DFT results

Pt2RuNiSi4 (platinum ruthenium nickel silicide) (No. 6); LDA; magnetic moment 0.0 μB/atom
Re-Co-Cu-Pb compound ReCoCuPb (No. 216); PBEsol; magnetic moment 0.6 μB/atom
Ce2NiZrO6 (cerium nickel zirconium oxide) (No. 225); LDA+U; magnetic moment 0.4 μB/atom
ZrNbMn (Imma), +0.8% uniaxial strain along [001]; PW91; magnetic moment 0.1 μB/atom
L12 PdFe3 (Pm-3m); r²SCAN+rVV10; magnetic moment 2.3 μB/atom
La2FeAlO6 (lanthanum iron aluminum oxide) (No. 123); PBE (remark: doubtful); magnetic moment 0.2 μB/atom
Hf2Nb2CrN5 (I4/mmm), -1.2% biaxial strain in the (001) plane; PBE; magnetic moment 0.2 μB/atom
Na2CoV3O8 (R3c); PBE+U; magnetic moment 0.0 μB/atom
CdNi3Sn4O12 (Im-3); PBE+U; magnetic moment 0.3 μB/atom
MnIn2O4 (manganese indium oxide) (No. 227); LDA; magnetic moment 0.0 μB/atom
Mn-Fe-Pd-Ni compound MnFePd3Ni3 (No. 47), at a pressure of 3 GPa; BLYP; magnetic moment 1.2 μB/atom
PtPd2Co3Si3 (platinum palladium cobalt silicide) (No. 38); WC; magnetic moment 0.2 μB/atom
DyNbS4 (dysprosium niobium sulfide) (No. 119), at a pressure of 1 GPa; PBEsol; magnetic moment 0.8 μB/atom
NaMnO2 (sodium manganese oxide) (No. 2), biaxially strained by -3.6% in the (001) plane; PBEsol; magnetic moment 0.0 μB/atom
V6Al16Pb7 (Fm-3m); PBE; magnetic moment 0.6 μB/atom
ZnMn2O4 (zinc manganese oxide) (No. 74), ε_biax = +1% in the (001) plane, all other strains zero; MS2; magnetic moment 0.3 μB/atom
Re3Fe3Ni2 (Amm2); PBE; magnetic moment 0.5 μB/atom
NiI2 (nickel iodide) (No. 12), -1.6% strain applied along the [100] axis; PBE; magnetic moment 0.0 μB/atom
Cr5Te8 (chromium telluride) (No. 12), biaxially strained by -1% in the (001) plane; LDA; magnetic moment 0.6 μB/atom [expt.: unstrained CrTe1.6 (alloy, C2/m): saturation moment per atom = 0.9231 μB (saturation magnetization)]
MnSe (P63/mmc); rSCAN (remark: not the ground state); magnetic moment 2.2 μB/atom
CrSe2Te2V (No. 187), biaxially strained by +1.5% in the (0001) plane; rev-vdW-DF2; magnetic moment 0.5 μB/atom
Co5AlSi2 (cobalt aluminum silicide) (No. 55); PBE; magnetic moment 0.2 μB/atom
Ba-Mn-Bi compound BaMn2Bi2 (No. 139), ε_biax = +3.6% in the (100) plane, all other strains zero; PBEsol; magnetic moment 0.0 μB/atom
Ba2Ni4Ge5 (barium nickel germanide) (No. 63); PBE; magnetic moment 0.0 μB/atom
Au-Co-In compound AuCo4In3 (No. 187), at a pressure of 2.5 GPa; r2SCAN; magnetic moment 0.9 μB/atom
Ti-Co-Ni compound TiCo2Ni (No. 123), biaxially strained by +1.6% in the (100) plane; r2SCAN (remark: doubtful); magnetic moment 0.5 μB/atom
Ta3Zr2CrN6 (tantalum zirconium chromium nitride) (No. 156); LAK; magnetic moment 0.2 μB/atom
CaGe4Mn3O12 (No. 204); r2SCAN; magnetic moment 0.2 μB/atom
LuFe6Ge3Si3 (P-6m2), +1.6% uniaxial strain along [0001]; MS2; magnetic moment 0.6 μB/atom
B2 FeRh (Pm-3m); WC; magnetic moment 2.1 μB/atom [expt.: saturation moment per atom = 1.85 μB (CsCl-type, polycrystal, 52.0 at.% Rh; high-temperature ferromagnetic phase, extrapolated to 0 K, magnetization)]
Mn2NCl (P3m1), on the lattice of Co2NCl; PBEsol; magnetic moment 0.7 μB/atom
CrVS4 (chromium vanadium sulfide) (No. 65); PBE; magnetic moment 0.5 μB/atom